Computed values

Compound & Symmetry & System & Functional & Remark & Result & experimental value \\
\hline
CsHgInI6 & P312 & - & DFT-r2SCAN & doubtful & electron effective mass m* 0.54 m_0 & - \\
monoclinic Tl2YLaS4 & P2/m, #10 & - & DFT-r2SCAN & - & computed energy band gap 1.94 eV & - \\
GeO2 & P1 & - & HISS & - & mean atomic volume 19.8 Å^3/atom & GeO2 (P42/mnm): volume = 9.26 Å³/atom (diffraction) \\
tetragonal Co2GeS4 & I-42m, #121 & - & DFT-PBEsol & - & mean atomic volume 18.0 Å^3/atom & - \\
cubic ordered AlSb0.25As0.75 & P-43m, #215 & - & DFT-HSE06 & - & computed energy band gap 1.36 eV & - \\
tetragonal Zn4FeMn & P4/mmm, #123 & +0.8% [100] uniaxial strain & PET-OMat-S (machine-learned potential) & - & min. optical phonon freq. at Γ (imag. as negative) 69.58 cm-1 & - \\
2H-CuAlO2 & P63/mmc & - & DFT-r2SCAN & - & mean atomic volume 9.9 Å^3/atom & volume = 9.99 Å³/atom (diffraction) \\
anatase TiO2 & I41/amd & +0.5% uniaxial strain along [110] & DFT-HSE06 & - & computed energy band gap 3.62 eV & unstrained TiO2 (anatase, I41/amd): band gap = 3.18 eV \\
monoclinic ordered Ga0.25Al0.75N & Cm, #8 & (001) biaxial strain, ε = -1% & DFT-PBEsol & - & computed lowest direct bandgap 3.509 eV & Ga0.25Al0.75N (alloy, wurtzite, P63mc): band gap = 5.25 eV (film, 300 K, deep-UV photoluminescence) \\
BaCdOTe & P63mc & - & DFT-PBEsol & - & computed energy band gap 1.60 eV & - \\
orthorhombic AlNi2Er2 & Immm, #71 & - & DFT-HSE06 & - & magnetic moment 1.21 Bohr magnetons per atom & - \\
Ti2Ru2NiCuAl2 & P-4m2 & - & SevenNet-l3i5 (machine-learned potential) & - & G_VRH 27.73 GPa; polycrystalline Young's modulus (Hill) 79.22 GPa; elastic constant C11 234.4 GPa; elastic constant C12 144.3 GPa; elastic constant C13 173.6 GPa; elastic constant C33 206.8 GPa & - \\